Calculated properties

Formula & Symmetry & System & Theory & Remark & Result & measured \\
\hline
arsenic(III) oxide & P2_1 & - & r2SCAN+D4 & - & density 3.89 g/cm³ & As2O3 (arsenolite (cubic), Fd-3m): density 3.865 g/cm³ (298 K) \\
Na2CdH4 & Ama2 & element: H & DFT-r2SCAN & - & energy above rivals once emptied of H 51 meV per atom & - \\
MgScAlS4 & I-4 & - & DFT-PBE & - & volume 24.4 Å³/atom & - \\
YbZn2Al2 & I4/mmm & - & DFT-r2SCAN & - & volume 18.4 Å³/atom & - \\
Th2GeO6 & Ccce & - & DD-r2SCANH with spin-orbit coupling & - & calculated band gap 7.09 eV & - \\
Nb4Al & I4/mmm & - & DFT-r2SCAN & - & bulk modulus 167 GPa & - \\
CuC4N3 & Ima2 & - & r2SCAN+rVV10 & - & density 2.37 g/cm³; energy above competing phases 445 meV/atom; cohesive energy 5.74 eV/atom & - \\
Sc3HgN & Pm-3m & - & DFT-r2SCAN & - & density 6.70 g/cm³; cohesive energy 4.71 eV/atom; states at Fermi level 0.16 per eV per atom & - \\
nickel ferrite & Cmc2_1 & - & r2SCAN+U & - & volume 10.5 Å³/atom & - \\
GaCl & Cmcm & - & DFT-PBE & - & magnetic moment 0.00 μB/atom & - \\
Cs2KMnO4 & P2_1/m & - & r2SCAN+U & the magnetic order is undecided & largest atomic moment 1.54 μB; magnetisation 0.00 T; lead of parallel spins over the best other order 0.0 meV per magnetic atom & - \\
Pb2Ni5O12 & P2/m & - & r2SCAN+rVV10 & - & density 5.98 g/cm³; energy above competing phases 127 meV/atom; cohesive energy 4.36 eV/atom & - \\
AgBi2VO6 & Cc & - & DFT-r2SCAN & - & calculated least direct gap 2.36 eV & - \\
PaAsTe & P4/nmm & - & DFT-r2SCAN & - & magnetic moment 0.00 μB/atom & - \\
LiMnAs & Pnma & - & r2SCAN+rVV10 & - & largest atomic moment 3.89 μB; magnetisation 0.00 T; lead of parallel spins over the best other order -400 meV per magnetic atom & LiMnAs (tetragonal, antiferromagnetic, P4/nmm): ordered moment 3.72 μB (for Mn, 1.6 K, neutron powder diffraction) \\
Li4Pd & I4/m & - & DFT-r2SCAN & - & formation energy -0.21 eV/atom & - \\
Mg3Hf2Ta2S8 & P1 & - & DFT-r2SCAN & - & calculated least direct gap 0.70 eV & - \\
UAsTe & P4/nmm & - & DFT-r2SCAN & - & formation energy -1.01 eV/atom & - \\
niobium dioxide & Immm & - & r2SCAN+D4 & - & calculated least direct gap 1.30 eV & - \\
Ni6ZnSn & P-6m2 & - & DFT-r2SCAN & - & largest atomic moment 0.34 μB; size of the spin polarisation at Fermi level 66 % & - \\
manganese fluorosilicate & P-31c & - & PBEsol, on the structure from r2SCAN+U & - & electronic permittivity in PBEsol 2.25 & - \\
K6MnS4 & P63mc & - & r2SCAN+rVV10 & - & formation energy -1.32 eV/atom & - \\
MnV2O7 & R-3 & - & r2SCAN+U & - & volume 15.1 Å³/atom & - \\
BaBi3 & P6_3/mmc & - & DFT-r2SCAN & - & density 8.37 g/cm³; cohesive energy 2.68 eV/atom; states at Fermi level 0.74 per eV per atom & - \\